## RhAgK$_2$F$_6$ (R3, rhombohedral)
DFT-HSE06 results
computed E$_{gap}$: 4.4 eV

## AlICl$_2$ (C2/m, monoclinic)
DFT-HSE06 results
computed minimum direct band gap: 5.00 eV

## Pt$_2$FeMn (P4/mmm, tetragonal)
DFT-PBE results
theoretical density: 14.55 g/cm³
formation energy with respect to competing phases: 13 meV per atom
E$_{coh}$ per atom: 5.31 eV/atom
Fermi-level density of states: 0.55 per eV per atom

## BaNi$_2$P$_2$O$_8$ (R-3, rhombohedral)
DFT-r2SCAN results
atomic volume: 12 Å³ per atom
measured: volume = 11.98 Å³/atom (173 K, diffraction)

## PtHg4 (Im-3m)
DFT-r2SCAN results
theoretical density: 13.36 g/cm³
formation energy with respect to competing phases: -85 meV per atom
E$_{coh}$ per atom: 1.66 eV/atom
Fermi-level density of states: 0.21 per eV per atom

## VAlO$_4$ (P-1, triclinic)
DFT-r2SCAN results
formation enthalpy: -2.9 eV/atom

## Rh$_2$GdGeSi (I4mm, tetragonal)
DFT-r2SCAN results
formation enthalpy: -1.1 eV/atom

## NbFeCl$_6$ (C2, monoclinic), double counting: fixed, kelvin: 600
PBEsol+DMFT at 600 K with a fixed double counting, paramagnetic results
largest long-lived local moment along one axis in paramagnetic DMFT: 3.7 μB
largest unscreened (instantaneous) local moment along one axis within DMFT: 3.71 μB

## LiBe3AlO5 (R3m)
DFT-HSE06 results
computed minimum direct band gap: 9.13 eV

## Hf2SnO6 (Pbcn), start: r²SCAN
GW (G₀W₀@r²SCAN) results
computed E$_{gap}$: 6.1 eV

## TiIn$_2$Br$_6$ (I4/m, tetragonal)
r²SCAN+rVV10 results
formation enthalpy: -1.1 eV/atom

## ThHfTa2C4 (P63/mmc), no spin
DFT-r2SCAN results
formation enthalpy: -0.7 eV/atom

## Rh$_2$SrP$_2$ (I4/mmm, tetragonal)
DFT-r2SCAN results
atomic volume: 18 Å³ per atom

## Re$_2$FeMnO$_8$ (P-1, triclinic)
r²SCAN+U results
theoretical density: 7.61 g/cm³

## LiCu2PS4 (Pmn21)
DFT-HSE06 results
computed minimum direct band gap: 2.85 eV

## CrEu$_2$O$_4$ (I4/mmm, tetragonal)
r²SCAN+rVV10 results
maximum local moment m$_{max}$: 6.34 μB
saturation magnetisation μ_0M_s: 0.00 T
abs((N_↑ − N_↓)/(N_↑ + N_↓)) at E$_F$: 0.0 %
lowest energy among non-FM spin configurations, referenced to FM: -29 meV per magnetic atom

## GaInLaH (P-6m2, hexagonal)
DFT-r2SCAN results
shear elastic modulus: 42.8 GPa
Young's modulus (Y): 106 GPa

## BaPt2Cd3 (P6/mmm), no spin
DFT-r2SCAN results
theoretical density: 10.33 g/cm³
E$_{coh}$ per atom: 3.28 eV/atom
Fermi-level density of states: 0.41 per eV per atom

## Rb$_2$GeTe$_2$S (C2/m, monoclinic)
HSEsol results
computed minimum direct band gap: 2.23 eV
theoretical density: 3.83 g/cm³

## ordered Ba$_{0.5}$Sr$_{0.5}$MoO$_3$ (P4/mmm, tetragonal), nonmagnetic calculation
DFT-r2SCAN results
shear elastic modulus: 91.6 GPa
Young's modulus (Y): 238 GPa

## SnAuMn (F-43m, cubic)
DFT-PBE results
total magnetic moment per atom: 1.4 μB per atom
measured: saturation moment per atom = 1.267 μB (saturation magnetisation)

## Ba$_4$N$_2$Te (P2/m, monoclinic)
DFT-HSE06 results
computed minimum direct band gap: 0.97 eV

## RbInSb2 (I-42d)
r²SCAN+rVV10 results
theoretical density: 4.81 g/cm³
E$_{coh}$ per atom: 2.67 eV/atom

## Cr$_4$Al$_2$S$_7$ (P1, triclinic)
DFT-r2SCAN results
maximum local moment m$_{max}$: 3.35 μB
saturation magnetisation μ_0M_s: 0.00 T
abs((N_↑ − N_↓)/(N_↑ + N_↓)) at E$_F$: 0.0 %
lowest energy among non-FM spin configurations, referenced to FM: -65 meV per magnetic atom

## Ta3Os4SiB2 (P4/mbm)
DFT-PBE results
total magnetic moment per atom: 0.0 μB per atom

## Li2CaF4 (P4/nmm)
DFT-r2SCAN results
atomic volume: 11 Å³ per atom

## GaBeZr (P6$_3$/mmc, hexagonal)
DFT-r2SCAN results
bulk modulus: 128 GPa

## LiMg2Os3 (R-3m)
DFT-r2SCAN results
theoretical density: 11.04 g/cm³
formation energy with respect to competing phases: 187 meV per atom
E$_{coh}$ per atom: 4.77 eV/atom
Fermi-level density of states: 0.32 per eV per atom

## WTa$_2$GeC (Cmcm, orthorhombic)
DFT-r2SCAN results
theoretical density: 14.63 g/cm³
formation energy with respect to competing phases: 101 meV per atom
E$_{coh}$ per atom: 7.40 eV/atom
Fermi-level density of states: 0.51 per eV per atom

## In$_2$AgPd$_3$Zr$_2$ (R3m, rhombohedral)
DFT-r2SCAN results
computed E$_{gap}$: 0.0 eV

## FeRbSe$_2$ (I-4m2, tetragonal)
DFT-r2SCAN results
formation enthalpy: -0.9 eV/atom

## wolframite InTaO4 (P2/c)
r²SCANh results
total magnetic moment per atom: 0.0 μB per atom